- Hf2Ta2CN2 (Imm2): PBEsol bulk elastic modulus 266 GPa
- Li2ZnSi (F-43m): r2SCAN average volume per atom 13.5 Å3/atom [experimental value: Li2ZnSi (P-3m1): volume 16.06 Å³/atom (diffraction)]